[r²SCAN] NbMoN2 [Pmm2], neutral antisite Nb on the Mo sublattice (NbMo), 32-atom cell, from the pure elements: ΔE_f = -1.8 eV
[GGA-PBEsol] Ir2Pd [I4/mmm], (100) surface, 5.5 Å film: D(E) averaged from about 0.2 eV below to about 0.2 eV above E_F = 1.901 states/eV per atom
[GGA-PBE] MgZn5O6 [P-3m1], substitutional Al impurity at the Zn site (AlZn) (site 3 of 3), 6.67% Al: lattice constant a = 3.063 Å, c-axis lattice parameter = 14.97 Å, average nearest-neighbor distance at the 6-coordinate dopant site = 1.972 Å, ΔV/V (per-atom volumes) = 0.733 %
[revPBE] MoWTe4, sheet: electron work function = 4.4 eV
[LDA] rock-salt scandium monocarbide [Fm-3m]: D(E) averaged from about 0.4 eV below to about 0.4 eV above E_F = 0.685 states/eV per atom
[GGA-PBE] baddeleyite titania, (001) facet, 5.0 Å film: ionization potential = 7.4 eV [expt.: TiO2 (P42/mnm): ionisation energy 7.36 eV (single crystal, (001) face, photoelectron spectroscopy)]
[LDA] TaNb2C3 [P2/m]: D(E) averaged from about 0.4 eV below to about 0.4 eV above E_F = 0.352 states/eV per atom
[GGA-PBE] Ga2AuBi3 [P6/mmm], (11-20) facet, 8.2 Å film (remark: doubtful): D(E) averaged from about 0.2 eV below to about 0.2 eV above E_F = 0.400 states/eV per atom
[HSE06@PBE] ordered Ge0.125Si0.875 [P-43m], neutral antisite Si on the Ge sublattice (SiGe), 32-atom cell: calculated largest energy gap near the Fermi level = 1.051 eV, calculated ε(lowest unoccupied) − ε(highest occupied) = 1.051 eV
[GGA-PBEsol] Ga2Al3PAs4 [I-4m2], (100) facet, 8.0 Å film: ionization potential = 5.3 eV
[GGA-PBEsol] LaScAs2O8 [I-4m2]: electron effective mass m* = 0.51 mₑ
[GGA-PBE] HfNbSe4, substitutional Br impurity at the Se site (BrSe) (next to 1 Hf and 2 Nb) in a sheet, 12.5% Br (remark: doubtful: the cells may differ in a second way, such as a distortion that only some of them made, so their differences needn't come from the stated change): electron work function = 5.1 eV
[GGA-PBEsol] PbZnPF [P4/nmm]: volume = 18 A^3/atom
[HSE06] CdZn2SeTe2 [P3m1]: calculated min. direct gap = 1.165 eV
[MACE-MPA-0 (machine-learned potential)] NbReGe4 [C2/m]: lowest zone-center optical phonon frequency (negative if imaginary) = 89.20 cm-1
[GGA-PBEsol] SnGeO4 [Cmmm]: lattice constant a = 6.451 Å, b = 6.562 Å, c-axis lattice parameter = 3.058 Å, crystal density = 6.552 g/cm3, average nearest-neighbor distance ⟨d_NN⟩ = 1.929 Å, closest atom–atom distance = 1.884 Å